Comparing methods with experiment: C11

### B2 AuZn
| source | value | notes |
|---|---|---|
| DFT-PBEsol | 150 GPa | calculated |
| rVV10 | 115.6 GPa | calculated |
| SevenNet-l3i5 (machine-learned potential) | 116.3 GPa | calculated |
| MACE-MPA-0 (machine-learned potential) | 122 GPa | calculated |
| CHGNet 0.3.0 (machine-learned potential) | 102.5 GPa | calculated |
| expt. | 147.4 GPa | single crystal, experiment |

### pyrargyrite (Ag3SbS3)
| source | value | notes |
|---|---|---|
| DFT (r2SCAN) | 44.9 GPa | calculated |
| expt. | 52.7 GPa | pyrargyrite, single crystal |

### CsCl-type LaAg
| source | value | notes |
|---|---|---|
| DFT-PBE | 59.48 GPa | calculated |
| hybrid DFT (HSE06) | 74.5 GPa | calculated |
| DFT (LDA) | 73 GPa | calculated |
| PBE0 | 84.5 GPa | calculated |
| DFT (r2SCAN) | 72.8 GPa | calculated |
| expt. | 60.3 GPa | 270 K, elastic constant measurement |

### Mg2Pb (Fm-3m)
| source | value | notes |
|---|---|---|
| PBE0 | 79.2 GPa | calculated |
| DFT (r2SCAN) | 75.24 GPa | calculated |
| DFT-PBE | 54.3 GPa | calculated |
| DFT (LDA) | 72.43 GPa | calculated |
| hybrid DFT (HSE06) | 77.7 GPa | calculated |
| expt. | 71.7 GPa | - |

### stishovite (SiO2)
| source | value | notes |
|---|---|---|
| DFT-PBE | 391.5 GPa | calculated |
| PET-OMat-S (machine-learned potential) | 372.4 GPa | calculated |
| DFT (r2SCAN) | 452.9 GPa | calculated |
| DFT-PBEsol | 424.4 GPa | calculated |
| DFT (LDA) | 450.8 GPa | calculated |
| expt. | 453 GPa | stishovite (rutile structure), 298 K |
| expt. | 466 GPa | stishovite, Brillouin scattering |

### h-BN (P63/mmc)
| source | value | notes |
|---|---|---|
| rev-vdW-DF2 | 882.3 GPa | calculated |
| r2SCAN+rVV10 | 924 GPa | calculated |
| GFN1-xTB (tight binding) | 843.7 GPa | calculated |
| DFT (LDA) | 904.1 GPa | calculated |
| expt. | 811 GPa | hexagonal layered, inelastic x-ray scattering |
| expt. | 830 GPa | hexagonal, highly oriented pyrolytic |
| expt. | 788 GPa | hexagonal layered, Brillouin scattering |
| expt. | 819 GPa | hexagonal layered, Brillouin scattering |

### Si-I
| source | value | notes |
|---|---|---|
| PBE0 | 170 GPa | calculated |
| DFT (r2SCAN) | 168.4 GPa | calculated |
| DFT (LDA) | 161.1 GPa | calculated |
| vdW-DF2 | 136 GPa | calculated |
| hybrid DFT (HSE06) | 169 GPa | calculated |
| expt. | 166 GPa | cubic, single crystal, 298 K |
| expt. | 165 GPa | 293 K |
| expt. | 165.8 GPa | diamond cubic, single crystal, 298 K, p-type, 410 ohm cm |
| expt. | 165.7 GPa | single crystal, 293 K, ultrasonic |

### hexagonal WC
| source | value | notes |
|---|---|---|
| MACE-MPA-0 (machine-learned potential) | 833.7 GPa | calculated |
| DFT (LDA) | 758 GPa | calculated |
| DFT-PBEsol | 736.9 GPa | calculated |
| optB88-vdW | 691 GPa | calculated |
| hybrid DFT (HSE06) | 784 GPa | calculated |
| expt. | 720 GPa | single crystal |

### cubic perovskite CsCdF3
| source | value | notes |
|---|---|---|
| SevenNet-0 (machine-learned potential) | 92.64 GPa | calculated |
| PET-OMAD-S (machine-learned potential) | 109.6 GPa | calculated |
| DFT-PBEsol | 113.3 GPa | calculated |
| DFT-PBE | 92.07 GPa | calculated |
| DFT (r2SCAN) | 118.5 GPa | calculated |
| expt. | 107.8 GPa | elastic wave velocities |

### cubic BaTiO3
| source | value | notes |
|---|---|---|
| DFT-PBEsol | 318.2 GPa | calculated |
| DFT (LDA) | 347.4 GPa | calculated |
| DFT-PBE | 281.8 GPa | calculated |
| PBE0 | 322 GPa | calculated |
| DFT (r2SCAN) | 315.4 GPa | calculated |
| expt. | 214 GPa | cubic |

### hexagonal NbSi2
| source | value | notes |
|---|---|---|
| DFT-PBE | 348 GPa | calculated |
| DFT-PBEsol | 372.1 GPa | calculated |
| MACE-MPA-0 (machine-learned potential) | 387.2 GPa | calculated |
| PET-MAD-S 1.6 (machine-learned potential) | 340.7 GPa | calculated |
| DFT (r2SCAN) | 367 GPa | calculated |
| expt. | 380.2 GPa | single crystal, resonant ultrasound spectroscopy |

### alpha-Mg
| source | value | notes |
|---|---|---|
| hybrid DFT (HSE06) | 62.3 GPa | calculated |
| DFT (LDA) | 67 GPa | calculated |
| DFT-PBEsol | 65.52 GPa | calculated |
| DFT-PBE | 60.9 GPa | calculated |
| HSEsol | 63.2 GPa | calculated |
| expt. | 59.7 GPa | hcp, single crystal, 298 K |
| expt. | 58.5 GPa | hexagonal, single crystal, 293 K, isothermal |